{"formula": "ReMoS₄", "case": "two-dimensional (2D) nanosheet", "xc": "LDA", "electron affinity [eV]": 4.58}
{"formula": "Sc₂Te₃", "sg": "C2/m", "case": "(010) slab, slab thickness = 6.1 Å", "xc": "PBEsol", "electron affinity [eV]": 4.26}
{"formula": "SnAu2F8", "case": "sheet", "xc": "r²SCAN", "electron affinity [eV]": 7.23}
{"formula": "CuCs₅Sb₂", "sg": "R-3m", "case": "(11-20) slab, slab thickness = 9.5 Å", "xc": "HSEsol", "electron affinity [eV]": 1.73}
{"formula": "GaInSSe₂", "sg": "R3m", "case": "two-dimensional (2D) nanosheet, 1-layer slab", "xc": "HSE06+D3(BJ)", "remark": "doubtful", "electron affinity [eV]": 3.82}
{"formula": "Na3H2I", "case": "(100) film, about 9 Å thick (on the ordered crystal's own axes), with Ag for the outermost Na", "xc": "HISS", "electron affinity [eV]": 2.81}
{"formula": "GaBiSe₃", "sg": "P2₁/m", "case": "(001) slab, slab thickness = 20.0 Å", "xc": "SOGGA", "electron affinity [eV]": 3.92}
{"formula": "GaAuSe₂", "sg": "I-42m", "case": "(101) slab, slab thickness = 5.1 Å", "xc": "WC", "electron affinity [eV]": 3.94}
{"formula": "SnHfSSe₃", "case": "two-dimensional (2D) nanosheet", "xc": "MS1", "electron affinity [eV]": 5.33}
{"formula": "Cs2SrMnBr6", "sg": "P-3m1", "case": "(10-10) surface, 13.3 Å film", "xc": "r2SCAN+rVV10", "electron affinity [eV]": 2.32}
{"formula": "Sn₂MgO₃", "sg": "Pmmn", "case": "two-dimensional (2D) nanosheet, 2 monolayers", "xc": "HSE06+D3", "electron affinity [eV]": 2.62}
{"formula": "Ge₂STe", "sg": "Pmc2₁", "case": "two-dimensional (2D) nanosheet, 2 monolayers", "xc": "r2SCAN+rVV10", "remark": "doubtful", "electron affinity [eV]": 3.50}
{"formula": "Pb₃S₂Se", "sg": "Immm", "case": "(010) slab, slab thickness = 12.0 Å", "xc": "PBEsol", "electron affinity [eV]": 3.43}
{"formula": "GaInNAs", "sg": "R3m", "case": "(11-20) slab, slab thickness = 7.4 Å", "xc": "PBEsol", "electron affinity [eV]": 4.50}
{"formula": "SrTe", "sg": "P6₃/mmc", "case": "(10-10) slab, slab thickness = 11.9 Å", "xc": "PBEsol+D3(BJ)", "electron affinity [eV]": 3.30, "experiment": "SrTe (Fm-3m): electron affinity 2.4 eV (temperature dependence of conductivity and thermionic emission)"}
{"formula": "Cd₂SSe", "sg": "Pmmn", "case": "(010) slab, slab thickness = 11.0 Å", "xc": "r2SCAN+rVV10", "electron affinity [eV]": 4.84}
{"formula": "RbCsSb₂S₄", "sg": "C2", "case": "(100) slab, slab thickness = 15.8 Å", "xc": "r²SCAN", "electron affinity [eV]": 2.18}
{"formula": "Al5P2As2Sb", "sg": "R3m", "case": "(11-20) surface, 4.0 Å film", "xc": "HSE12", "electron affinity [eV]": 3.41}
{"formula": "NbAl₂KO₆", "sg": "C2/c", "case": "(001) slab, slab thickness = 8.5 Å", "xc": "PBEsol", "electron affinity [eV]": 3.23}
{"formula": "In3Ga2As4Sb", "sg": "Cm", "case": "(010) surface, 8.5 Å film", "xc": "HISS", "electron affinity [eV]": 3.66}
{"formula": "AlSiO₃", "sg": "P-31m", "case": "(10-10) slab, slab thickness = 16.4 Å", "xc": "PBEsol", "electron affinity [eV]": 2.17}
{"formula": "VAlO₄", "sg": "Cmcm", "case": "(110) slab, slab thickness = 9.1 Å", "xc": "r²SCAN", "electron affinity [eV]": 6.65}
{"formula": "NiCs₂Br₅", "sg": "I4mm", "case": "(100) slab, slab thickness = 15.0 Å", "xc": "r²SCAN", "electron affinity [eV]": 5.71}
{"formula": "CaBi2O4", "sg": "Fdd2", "case": "(010) surface, 14.9 Å film", "xc": "LDA", "electron affinity [eV]": 3.17}
{"formula": "UOS", "sg": "P4/nmm", "case": "(100) slab, slab thickness = 5.6 Å", "xc": "r²SCAN", "electron affinity [eV]": 4.27}
{"formula": "LiSeAsS", "sg": "Cm", "case": "(010) slab, slab thickness = 10.6 Å", "xc": "r²SCAN", "electron affinity [eV]": 4.15}
{"formula": "BiCuO₃", "case": "(001) thin film, ~13 Å thick, indexed on the ordered crystal's axes", "xc": "PBEsol", "electron affinity [eV]": 4.95}
{"formula": "Zn₃Hg₂Se₃Te₂", "sg": "Cm", "case": "(010) slab, slab thickness = 8.5 Å", "xc": "N12-SX", "electron affinity [eV]": 3.66}
{"formula": "CoC4N2H4Cl2", "case": "neutral C-on-Cl antisite in a sheet, 26-atom cell", "xc": "r2SCAN+rVV10", "remark": "doubtful", "electron affinity [eV]": 3.90}
{"formula": "Zn₄HgSeTe₄", "sg": "R3m", "case": "(11-20) slab, slab thickness = 6.4 Å", "xc": "r²SCAN", "electron affinity [eV]": 3.63}
{"formula": "Mn₂MgF₆", "sg": "R-3", "case": "(0001) slab, slab thickness = 10.1 Å", "xc": "SCAN+rVV10", "electron affinity [eV]": 3.23}
{"formula": "GeSe", "sg": "R-3m", "case": "sheet, 3 layers", "xc": "HSE06", "remark": "doubtful", "electron affinity [eV]": 3.34, "experiment": "GeSe (Pnma): electron affinity 4.27 eV (ionisation energy less the band gap)"}